DFT results

[Stillinger-Weber (force field)] ZnS (zinc sulfide) in #156: V/N = 19.7 Å3/atom; vs experimental value: ZnS (P63mc): volume = 19.81 Å³/atom (diffraction)